Computed values

When fayalite (Fe2SiO4) is calculated with HSE06+D3 (remark: D3 may have made this false), the volume is 10.7 Å³ per atom. Experiment gives it a volume of 11.01 Å³/atom (diffraction).
When BaSn2S5 (space group Pccn) is calculated with BEEF-vdW, the volume is 27.0 Å³ per atom. Measurements on it find a volume of 25.21 Å³/atom (293 K, diffraction).